{"formula": "PdFe3Co4", "sg": "P-6m2", "xc": "MACE-MPA-0 (machine-learned potential)", "formation energy [eV/atom]": 0.07}
{"formula": "InCuAu2", "sg": "Pmmn", "xc": "PET-OMAD-S (machine-learned potential)", "shear modulus (Hill average) [GPa]": 22.48, "Young's modulus (Hill average) [GPa]": 63.05, "Poisson's ratio (Hill average)": 0.402, "longitudinal speed of sound in a polycrystal [km/s]": 3.104, "transverse speed of sound in a polycrystal [km/s]": 1.255, "elastic Debye temperature [K]": 165.7}
{"formula": "AlGa4InN6", "sg": "Pmm2", "xc": "vdW-DF", "hole mass (harmonic mean over directions) [m_e]": 0.508}
{"formula": "B1 ZrN", "xc": "vdW-DF", "volume [Å³/atom]": 12.5, "experiment": "volume = 11.99 Å³/atom (diffraction)"}
{"formula": "Co4PtAl5", "sg": "P4/mmm", "case": "-1.6% biaxial strain in the (001) plane", "xc": "SevenNet-l3i5 (machine-learned potential)", "energy relative to the unstrained cell [meV/atom]": 3.417, "mean in-plane stress, positive in tension [GPa]": -2.796}
{"formula": "Pd2Pt3Fe2", "sg": "C2/m", "case": "120° spin-spiral state", "xc": "LDA", "magnetic moment [μB/atom]": 0.00}
{"formula": "Ba4SbTe2I", "sg": "P2", "xc": "PET-OMat-S (machine-learned potential)", "transverse speed of sound in a polycrystal [km/s]": 1.701, "elastic Debye temperature [K]": 157.6}
{"formula": "C18Br6", "sg": "Fdd2", "xc": "LDA", "volume [Å³/atom]": 18.0, "experiment": "volume = 19.28 Å³/atom (150 K, diffraction)"}